{"formula": "C14 Laves phase NbFe₂", "sg": "#194", "case": "+1% (0001) biaxial strain", "xc": "MEAM (force field)", "volume per atom [A^3/atom]": 14}
{"formula": "MnI₂", "sg": "#164", "case": "under 2 GPa", "xc": "DFT-HSE06", "remark": "not the ground state", "magnetic moment per atom [Bohr magnetons per atom]": 1.7}
{"formula": "L12 PdCu3", "sg": "Pm-3m", "xc": "LDA+SOC", "E_form [eV per atom]": -0.1}
{"formula": "NaCsTe", "sg": "P4/nmm", "xc": "DFT-r2SCAN", "volume per atom [A^3/atom]": 44}
{"formula": "NbMn2Ni", "sg": "R-3m", "xc": "DFT-PBE", "largest local spin magnetic moment μ_spin [μB]": 2.030}
{"formula": "Mg2SnSe6S", "case": "sheet", "xc": "MACE-MPA-0 (machine-learned potential)", "E_form [eV per atom]": -0.4}
{"formula": "TiSe₂", "case": "2D sheet, +1.5% in-plane biaxial strain", "xc": "vdW-DF-cx", "computed band-gap energy [eV]": 0.0}
{"formula": "ordered Ge₀.₅Si₀.₅O₂", "sg": "#65", "case": "+2.4% uniaxial deformation along [100], cell otherwise fixed", "xc": "DFT-r2SCAN", "remark": "without LO-TO splitting", "highest optical phonon frequency at Γ [cm-1]": 884}
{"formula": "33R-SiC", "case": "+1% uniaxial deformation along [11̄00], cell otherwise fixed", "xc": "DFT-PBE", "average nearest-neighbour interatomic distance [angstrom]": 1.900, "shortest C nearest-neighbour distance [angstrom]": 1.900, "longest center-to-vertex distance in the C coordination polyhedron [angstrom]": 1.908}
{"formula": "α-Si₃N₄", "sg": "#159", "case": "+2% biaxial strain parallel to (0001), zero out-of-plane strain", "xc": "MACE-MPA-0 (machine-learned potential)", "strain energy Es [meV/atom]": 13.94, "mean in-plane normal stress in the tension-positive convention [GPa]": 10.11}
{"formula": "CuO", "sg": "#131", "case": "-1.2% (001) biaxial strain", "xc": "DFT-PBEsol", "volume per atom [A^3/atom]": 11, "experimental value": "unstrained CuO (C2/c): volume 10.11 Å³/atom (diffraction)"}
{"formula": "PbSn₄S₅", "sg": "#139", "case": "+2% uniaxial deformation along [110], cell otherwise fixed", "xc": "DFT (LDA)", "strain energy Es [meV/atom]": 4.760, "uniaxial stress (+ tensile, − compressive) [GPa]": 3.042}
{"formula": "ZnIn₅", "sg": "#155", "case": "+0.5% (0001) biaxial strain", "xc": "DFT-PBEsol", "volume per atom [A^3/atom]": 24}
{"formula": "Co₂NiSi₆", "sg": "#164", "xc": "DFT-PBEsol", "electronic density of states near the Fermi level (within about 0.2 eV) [states/eV per atom]": 0.230}
{"formula": "AlBN₂", "sg": "#187", "case": "under 8 GPa", "xc": "PBE+D3(BJ)", "computed band-gap energy [eV]": 1.7}
{"formula": "delta2-MoN", "case": "+2.25% biaxial strain parallel to (112̄0), zero out-of-plane strain", "xc": "PET-OMAD-S (machine-learned potential)", "strain energy Es [meV/atom]": 24.59, "mean in-plane normal stress in the tension-positive convention [GPa]": 17.18}
{"formula": "orthorhombic MgGeN₂", "sg": "#33", "case": "+2% (001) biaxial strain", "xc": "vdW-DF-cx", "hole effective mass (harmonic mean over directions) [m_0]": 0.534}
{"formula": "ordered Hf₀.₅Zr₀.₅N", "sg": "#12", "case": "+2.4% (010) biaxial strain", "xc": "DFT-PBEsol", "volume per atom [A^3/atom]": 12}
{"formula": "Ca₂Cu", "sg": "#62", "case": "uniaxial [100] strain of +3.6%", "xc": "PET-OMat-S (machine-learned potential)", "strain energy Es [meV/atom]": 3.158, "uniaxial stress (+ tensile, − compressive) [GPa]": 0.923}
{"formula": "Li2TaNbO6", "sg": "R-3", "case": "+3% uniaxial strain along [11-20]", "xc": "RPBE", "computed band-gap energy [eV]": 2.7}
{"formula": "wurtzite CuCl", "sg": "#186", "xc": "SevenNet-l3i5 (machine-learned potential)", "remark": "without LO-TO splitting", "highest optical phonon frequency at Γ [cm-1]": 235, "experimental value": "CuCl (F-43m): highest zone-centre phonon 173 cm⁻¹ (single crystal, 80 K, Raman)"}
{"formula": "ScFePd", "sg": "#74", "xc": "DFT-PBE", "electronic density of states near the Fermi level (within about 0.2 eV) [states/eV per atom]": 0.907, "spin polarization P close to the Fermi level [%]": -42.52, "largest local spin magnetic moment μ_spin [μB]": 2.420}
{"formula": "ZnHgSTe", "sg": "#25", "xc": "DFT-PBEsol", "E_form [eV per atom]": -0.3}
{"formula": "SnPtS₄", "sg": "#10", "case": "-0.5% (100) biaxial strain", "xc": "PET-OMat-S+D3(BJ) (machine-learned potential)", "volume per atom [A^3/atom]": 20}